DFT results

When Co2Cu2Al in I4/mmm is calculated with DFT-r2SCAN (remark: doubtful: it relaxed to a cell whose proportions differ from the given one's by over 8%), the longitudinal speed of sound in a polycrystal is 5.524 km/s, the transverse speed of sound in a polycrystal is 2.720 km/s and the elastic Debye temperature is 400.2 K.

When the Rb4IrO4 (100) surface in I4/m (12.2 Å film) is calculated with DFT-HSE06 (remark: not the ground state), the magnetic moment is 0.33 μB per atom.

We ran DFT-HSE06 on V substituting for Cr in Cr4AgZnS8 in F-43m (12.5% V) and found that its net spin moment of the cell is 21.5 μB and its largest spin moment on one atom is 2.921 μB.

We ran DFT-HSE06 on the Co4Pt5Zn (110) surface in P4/mmm (7.6 Å film) and found that its calculated band gap is 0.00 eV.

When a neutral vacant selenium site (next to 3 Cr and 1 Zn) in Zn2Cr3GaSe8 in R-3m (28-atom cell) is calculated with DFT-r2SCAN (remark: not the ground state; doubtful: the moment doesn't fit the electron count, so bands are partly filled on this k-mesh), the net spin moment of the cell is 19.78 μB and the largest spin moment on one atom is 3.394 μB.

We ran DFT-PBEsol on NaLi2Ca6N3Te3 in C2/m (remark: doubtful: it relaxed to a cell whose proportions differ from the given one's by over 8%) and found that its energy of mixing from LiCa2NTe and NaCa2NTe in the P4/mmm structure is 0.146 meV/atom.

We ran DFT-PBEsol on aluminum replacing zinc (next to 1 Ge and 4 Zn) in Sr2Zn5Ge3 in Cmm2 (1 in 15) and found that its density of states within about 0.4 eV of the Fermi level is 0.243 states/eV per atom.

We ran r2SCAN+D3(BJ)-ATM on the SnTaO3 (100) surface in C2 (5.2 Å film) and found that its surface energy is 0.79 J/m².

We ran DFT-PBEsol on a neutral vacant sulfur site (next to 4 Cd and 2 Mg) in Mg2Cd2S3Se in Cmmm (32-atom cell) and found that its density of states within about 0.4 eV of the Fermi level is 0.046 states/eV per atom.

When a neutral nitrogen interstitial in Hf4NbN4 in I4/m (36-atom cell, from the pure elements) is calculated with DFT-PBEsol, the formation energy is -2.49 eV.

When nitrogen replacing oxygen (2-fold site) in SbTaO4 in Pnna (3.12% N) is calculated with DFT-HSE06, the calculated widest gap near the Fermi level is 2.026 eV, the calculated gap between filled and empty levels is 2.026 eV, the net spin moment of the cell is 1 μB and the largest spin moment on one atom is 0.713 μB. In the lab, undoped SbTaO4 (Pna21) shows a band gap of 3.7 eV (powder, diffuse reflectance).

When a neutral vacant niobium site (site 3 of 6) in Nb14WPt in Cmmm (32-atom cell) is calculated with DFT-HSE06, the density of states within about 0.4 eV of the Fermi level is 0.847 states/eV per atom.